Computed values

1. hexagonal close-packed Ni(11-20) surface, 7.5 Å thick: PBE surface energy σ 2.2 J m-2 [lab value: Ni (Fm-3m): mean surface energy = 1.86 J/m²]
2. TiTaAl4 in Amm2: AM05 density of states N(E) averaged over approximately E_F ± 0.2 eV 0.578 states/eV per atom
3. TiTa3Al2C2 in P3m1, Ge substituting for C (next to 6 Ta), 1 in 8: LDA density of states N(E) averaged over approximately E_F ± 0.4 eV 0.379 states/eV per atom
4. cristobalite-type GeO2 in P41212: LAK V/N 15 Å³ per atom [lab value: GeO2 (P42/mnm): volume = 9.22 Å³/atom (diffraction)]